{"formula": "m-ZrO₂", "case": "at 8 GPa", "measured": "ZrO2 (monoclinic, P21/c) at ambient pressure: band gap 5.83 eV (direct)", "xc": "PBEsol", "calculated band gap Eg [eV]": 4.01}
{"formula": "tetragonal Hf₂Ti₂VN₅", "sg": "I4/mmm, No. 139", "case": "at 8 GPa", "xc": "PW91", "calculated band gap Eg [eV]": 0.00}
{"formula": "tetragonal BaCaIrO₄", "sg": "I4mm, No. 107", "case": "on the lattice of BaSrIrO4", "xc": "PBE", "calculated band gap Eg [eV]": 0.00}
{"formula": "GaSe", "case": "sheet, +1.5% uniaxial strain along a shortest lattice vector, other dimensions held", "xc": "HSE06@PBE", "calculated band gap Eg [eV]": 2.59}
{"formula": "GaAlPAs", "sg": "R3m", "case": "+0.5% biaxial strain in the (11-20) plane", "xc": "HSE06@PBE", "calculated band gap Eg [eV]": 1.89}
{"formula": "TiO2-II", "sg": "Pbcn", "measured": "TiO2 (Pbcn): band gap 3.18 eV (powder, nanostructure, valence-loss EELS and UV-VIS diffuse reflectance)", "xc": "PBE", "calculated band gap Eg [eV]": 2.60}
{"formula": "Ti₂MoS₄Se₂", "case": "free-standing 2D crystal, on the lattice of W2MoS4Se2", "xc": "PW91", "calculated band gap Eg [eV]": 0.00}
{"formula": "cubic Ge₃As₄", "sg": "I-43d, No. 220", "case": "+0.8% biaxial strain in the (001) plane", "xc": "HSEsol", "calculated band gap Eg [eV]": 0.21}
{"formula": "xenotime-type ScPO₄", "case": "+0.75% uniaxial strain along [110]", "measured": "unstrained ScPO4 (I41/amd): optical gap 7.0 eV (single crystal, excitonic)", "xc": "PBE", "calculated band gap Eg [eV]": 4.68}
{"formula": "tetragonal ScNbO₄", "sg": "P-4m2, No. 115", "case": "on the lattice of YNbO4", "measured": "ScNbO4 (P2/c): optical gap 4.8 eV (from a fit with excitons, not a Tauc plot, at room temperature, by diffuse reflectance, on a powder)", "xc": "HSE06", "calculated band gap Eg [eV]": 3.27}
{"formula": "trigonal Al₃PAsSb", "sg": "P3m1, No. 156", "xc": "PBE+D3", "calculated band gap Eg [eV]": 0.54}
{"formula": "tetragonal Al₂Cu", "sg": "I4/mmm, No. 139", "case": "at 6 GPa", "measured": "Al2Cu (Al2Cu type, I4/mcm) at ambient pressure: band gap 0 eV (a metal, no gap)", "xc": "PBEsol", "calculated band gap Eg [eV]": 0.00}